Computed values

* B2 CoGa, +3.6% axial strain in the [001] direction: SCAN mean Fermi velocity 2.875 10⁵ m/s, energy relative to the unstrained cell 6.022 meV/atom, uniaxial stress, positive in tension 3.697 GPa
* C2N2O2Se in Pnma, pressurized to 1 GPa: r2SCAN+D4+SOC theoretical smallest direct gap 2.113 eV
* C5H10N2O6 in P21, pressurized to 6 GPa: r2SCAN+D3(BJ) (remark: without LO-TO splitting) highest zone-center phonon 3666 cm⁻¹
* titanium indium oxide (Ti3InO) in Cmcm: MACE-MPA-0 (machine-learned potential) bulk modulus 128 GPa
* strontium niobium fluoride (SrNbF6) in Fm-3m, -2.4% axial strain in the [110] direction: DFT-r2SCAN volume 21.1 Å³ per atom
* Co2CuIn2 in I4/mmm, -2.4% uniaxial strain along [100]: PBEsol+DMFT largest lasting moment of a d shell in the paramagnet 0.969 μB, largest instantaneous moment of a d shell 1.607 μB, mass enhancement of the quasiparticles 2.979
* zinc-blende MnN in F-43m: DFT-HSE06 (remark: doubtful) theoretical band gap 0.48 eV
* Al6N5As in R3, +1% biaxial strain in the (0001) plane, other dimensions held: DFT-r2SCAN electron effective mass 0.26 electron masses
* ZrTiGe2O8 in I-4, biaxially strained by +2.4% in the (001) plane: optB86b-vdW hole mass (harmonic mean over directions) 0.994 m_e
* In7GaP5Sb3 in R3m, +1.5% biaxial strain in the (0001) plane, other dimensions held: HSEsol theoretical band gap 0.00 eV
* WPt4Cu3 in I4/mmm: DFT-r2SCAN density of states within about 0.2 eV of the Fermi level 0.442 states/eV per atom
* ZnSiSbAs in I212121: PET-MAD-S 1.6 (machine-learned potential) lowest optical phonon at the zone centre (negative if imaginary) 70.71 cm⁻¹
* Xe in Fm-3m, at 4 GPa: rev-vdW-DF2 hole mass (harmonic mean over directions) 0.776 m_e
* Ba3W2O9 in R-3m: DFT-HSE06 volume 14.2 Å³ per atom; vs observed: Ba3W2O9 (R-3c): volume = 14.80 Å³/atom (diffraction)
* A15 V3Pd in Pm-3n, under +1.2% shear between [110] and [001]: MACE-MPA-0 (machine-learned potential) energy relative to the unstrained cell 0.357 meV/atom, shear stress 0.691 GPa
* Bi4STe5 in Cm: HSE06+D3(BJ) theoretical smallest direct gap 0.887 eV